| crystal | symmetry | system | method | remark | result | lab value |
|---|---|---|---|---|---|---|
| Zn3Cd2STe4 | R3m, No. 160 | - | r²SCAN | - | a-axis lattice constant 4.342 Å; cell parameter along the c axis 53.72 Å; calculated density 5.470 g/cm^3; avg. NN distance rNN 2.597 Å | - |
| Ni7Ta | Fm-3m, No. 225 | - | r²SCAN | - | a-axis lattice constant 7.133 Å; calculated density 10.83 g/cm^3; avg. NN distance rNN 2.522 Å | - |
| Ag3Pd3CaSr2Ba3 | C2, No. 5 | biaxially strained by -1% in the (100) plane | r²SCAN | - | a-axis lattice constant 10.48 Å; b-axis length 11.63 Å; cell parameter along the c axis 6.390 Å; calculated density 5.828 g/cm^3; avg. NN distance rNN 3.035 Å; shortest Ca–neighbor distance in the first coordination shell 3.130 Å | - |
| Se | R-3m, No. 166 | - | r2SCAN+D3(BJ) | - | a-axis lattice constant 3.402 Å; cell parameter along the c axis 15.62 Å; calculated density 5.024 g/cm^3; avg. NN distance rNN 2.155 Å; shortest Se–neighbor distance in the first coordination shell 2.155 Å; largest Se–ligand distance in the first coordination shell 2.155 Å | Se (grey, P3121): density = 4.8 g/cm³ (298 K) |
| CoPt2TiGe2 | P-6m2, No. 187 | at 6 GPa | PBEsol | - | a-axis lattice constant 4.265 Å; cell parameter along the c axis 5.253 Å; calculated density 12.89 g/cm^3; avg. NN distance rNN 2.515 Å; shortest Co–neighbor distance in the first coordination shell 2.462 Å; largest Co–ligand distance in the first coordination shell 2.789 Å | - |
| 1T-HfS2 | - | ε_[0001] = -1%, uniaxial | HSE06+D3 | - | a-axis lattice constant 3.617 Å; cell parameter along the c axis 5.962 Å; calculated density 5.964 g/cm^3; avg. NN distance rNN 2.532 Å; shortest S–neighbor distance in the first coordination shell 2.532 Å; largest S–ligand distance in the first coordination shell 2.532 Å | unstrained HfS2 (P-3m1): a = 3.635, c = 5.856 Å, density = 6.03 g/cm³ |
| C10H10O4Te2 | P-1 | at 1 GPa | HSE06+D3 | - | a-axis lattice constant 5.488 Å; b-axis length 6.669 Å; cell parameter along the c axis 8.194 Å; calculated density 2.669 g/cm^3; avg. NN distance rNN 1.198 Å; shortest Te–neighbor distance in the first coordination shell 2.097 Å | - |
| TiNi austenite | - | - | PBEsol | - | a-axis lattice constant 2.970 Å; calculated density 6.757 g/cm^3; avg. NN distance rNN 2.572 Å | a = 3.01 Å (B2, approximate value, 50 at.% Ni), density = 6.45 g/cm³ (austenite) |
| NbNi2Al8 | Immm | +3% biaxial strain in the (100) plane | r²SCAN | - | a-axis lattice constant 3.753 Å; b-axis length 7.385 Å; cell parameter along the c axis 12.13 Å; calculated density 4.211 g/cm^3; avg. NN distance rNN 2.586 Å; shortest Ni–neighbor distance in the first coordination shell 2.527 Å | - |
| YNiS3 | Pnma | -3% biaxial strain in the (001) plane | PBEsol | - | a-axis lattice constant 6.653 Å; b-axis length 8.621 Å; cell parameter along the c axis 5.972 Å; calculated density 4.727 g/cm^3; avg. NN distance rNN 2.379 Å; shortest Ni–neighbor distance in the first coordination shell 2.269 Å | - |
| C7H5Br2NO2 | P-1, No. 2 | ε_[001] = -1%, uniaxial | r2SCAN+D3(BJ) | - | a-axis lattice constant 4.330 Å; b-axis length 8.682 Å; cell parameter along the c axis 11.58 Å; calculated density 2.398 g/cm^3; avg. NN distance rNN 1.238 Å; shortest H–neighbor distance in the first coordination shell 0.978 Å | C7H5Br2NO2 (P-1): a = 4.259, b = 8.674, c = 12.083 Å (single crystal, 293 K, single-crystal X-ray diffraction, on the paper's own axes) |
| Al2MoTa2W3 | Pm, No. 6 | - | r²SCAN | - | a-axis lattice constant 5.002 Å; b-axis length 5.050 Å; cell parameter along the c axis 5.044 Å; calculated density 13.86 g/cm^3; avg. NN distance rNN 2.583 Å; β (conventional cell) 90.07 deg | - |
| Sn3Si3C4Ge2 | Cm, No. 8 | biaxially strained by -1.6% in the (001) plane | r²SCAN | - | a-axis lattice constant 6.090 Å; b-axis length 10.53 Å; cell parameter along the c axis 6.336 Å; calculated density 5.442 g/cm^3; avg. NN distance rNN 2.044 Å; shortest C–neighbor distance in the first coordination shell 1.819 Å | - |
| CH4N2O | Pnma, No. 62 | - | HSE06+D3 | doubtful: two programs disagree under rVV10 | a-axis lattice constant 7.566 Å | - |
| V2Cu3Ni3 | Pmmm | +2.4% uniaxial strain along [010] | PBEsol | - | a-axis lattice constant 3.403 Å; b-axis length 3.686 Å; cell parameter along the c axis 7.401 Å; calculated density 8.381 g/cm^3; avg. NN distance rNN 2.494 Å; shortest Cu–neighbor distance in the first coordination shell 2.504 Å | - |
| Hg3Cd3Se5Te | P3m1, No. 156 | - | PBEsol | - | a-axis lattice constant 4.373 Å; cell parameter along the c axis 21.41 Å; calculated density 6.844 g/cm^3; avg. NN distance rNN 2.660 Å | - |
| Al4Ni5Mo | P4/mmm, No. 123 | biaxially strained by +1% in the (001) plane | r²SCAN | - | a-axis lattice constant 2.813 Å; cell parameter along the c axis 15.17 Å; calculated density 6.882 g/cm^3; avg. NN distance rNN 2.481 Å; shortest Ni–neighbor distance in the first coordination shell 2.453 Å; largest Ni–ligand distance in the first coordination shell 2.932 Å | - |
| MnRb2F6 | P6_3mc, No. 186 | without spin polarization | r²SCAN | - | a-axis lattice constant 5.859 Å; cell parameter along the c axis 9.564 Å; calculated density 3.970 g/cm^3; avg. NN distance rNN 2.063 Å | MnRb2F6 (P63mc): a = 5.855, c = 9.503 Å (diffraction); MnRb2F6 (hexagonal, K2MnF6 type, P63mc): density = 3.98 g/cm³ (X-ray density) |
| In4Ag5Ni | C2/m, No. 12 | biaxially strained by +2.4% in the (001) plane | r²SCAN | - | a-axis lattice constant 18.39 Å; b-axis length 4.250 Å; cell parameter along the c axis 5.462 Å; calculated density 8.354 g/cm^3; avg. NN distance rNN 2.687 Å; shortest Ni–neighbor distance in the first coordination shell 2.602 Å | - |
| VAuS2 | R-3m, No. 166 | at 10 GPa | r²SCAN | - | a-axis lattice constant 3.101 Å; cell parameter along the c axis 22.50 Å; calculated density 8.296 g/cm^3; avg. NN distance rNN 2.301 Å; shortest V–neighbor distance in the first coordination shell 2.299 Å; largest V–ligand distance in the first coordination shell 2.299 Å | - |
| Ga3Fe13 | Amm2, No. 38 | at 2.5 GPa | r²SCAN | - | a-axis lattice constant 8.142 Å; b-axis length 5.671 Å; cell parameter along the c axis 8.246 Å; calculated density 8.156 g/cm^3; avg. NN distance rNN 2.460 Å; shortest Fe–neighbor distance in the first coordination shell 2.449 Å | - |
| Cd2Ag3F7 | I4/mmm, No. 139 | at 16 GPa | r²SCAN | - | a-axis lattice constant 4.123 Å; cell parameter along the c axis 18.42 Å; calculated density 7.227 g/cm^3; avg. NN distance rNN 2.137 Å; Cd-site bond length averaged over the 6 nearest neighbours 2.127 Å | - |
| SnCdAsP | C2, No. 5 | - | r²SCAN | - | a-axis lattice constant 8.390 Å; b-axis length 12.21 Å; cell parameter along the c axis 5.930 Å; calculated density 5.209 g/cm^3; avg. NN distance rNN 2.572 Å | - |
| Sn2Pb4ZnMgSe4S4 | Pm, No. 6 | at 2 GPa | PBEsol | - | a-axis lattice constant 7.075 Å; b-axis length 4.025 Å; cell parameter along the c axis 13.44 Å; calculated density 7.069 g/cm^3; avg. NN distance rNN 2.725 Å; shortest Se–neighbor distance in the first coordination shell 2.735 Å | - |
| NbCa3N3 | Cmcm, No. 63 | - | PBEsol | - | a-axis lattice constant 8.704 Å; b-axis length 10.53 Å; cell parameter along the c axis 5.102 Å; calculated density 3.623 g/cm^3; avg. NN distance rNN 2.149 Å | - |
| MoW2Se3STe2 | P1, No. 1 | Cm chemical order, 42% hetero-pairs | HSE06+D3 | - | a-axis lattice constant 17.23 Å; b-axis length 3.321 Å; cell parameter along the c axis 6.992 Å; calculated density 8.547 g/cm^3; avg. NN distance rNN 2.514 Å | - |
| Bi3La4Te | P2/c, No. 13 | biaxially strained by -1% in the (100) plane | r²SCAN | - | a-axis lattice constant 8.169 Å; b-axis length 9.272 Å; cell parameter along the c axis 8.029 Å; calculated density 7.573 g/cm^3; avg. NN distance rNN 3.285 Å; shortest Bi–neighbor distance in the first coordination shell 3.274 Å | - |
| In4Ga2AlP7 | R3m | +0.5% uniaxial strain along [1-100] | r²SCAN | - | a-axis lattice constant 4.051 Å; cell parameter along the c axis 69.41 Å; calculated density 4.269 g/cm^3; avg. NN distance rNN 2.429 Å; shortest P–neighbor distance in the first coordination shell 2.354 Å; largest P–ligand distance in the first coordination shell 2.561 Å | - |
| Co4HfSc3 | Pmmm, No. 47 | biaxially strained by +0.75% in the (001) plane | PBEsol | - | a-axis lattice constant 3.118 Å; b-axis length 4.393 Å; cell parameter along the c axis 8.667 Å; calculated density 7.680 g/cm^3; avg. NN distance rNN 2.648 Å; shortest Hf–neighbor distance in the first coordination shell 2.621 Å | - |
| InPdV2Nb2 | Cmm2, No. 35 | ε_[010] = -2.4%, uniaxial | r²SCAN | - | a-axis lattice constant 3.391 Å; b-axis length 13.39 Å; cell parameter along the c axis 8.561 Å; calculated density 8.695 g/cm^3; avg. NN distance rNN 2.667 Å; shortest Pd–neighbor distance in the first coordination shell 2.687 Å | - |
| Tl3AgAu2Ca3 | P-62m, No. 189 | biaxially strained by -1.5% in the (0001) plane | r²SCAN | - | a-axis lattice constant 8.014 Å; cell parameter along the c axis 3.921 Å; calculated density 9.404 g/cm^3; avg. NN distance rNN 2.994 Å; shortest Ca–neighbor distance in the first coordination shell 3.129 Å; largest Ca–ligand distance in the first coordination shell 3.921 Å | - |
| Fe5BSi2 | I4/mcm, No. 140 | - | r²SCAN | - | a-axis lattice constant 8.705 Å; cell parameter along the c axis 4.428 Å; calculated density 6.853 g/cm^3; avg. NN distance rNN 2.233 Å | - |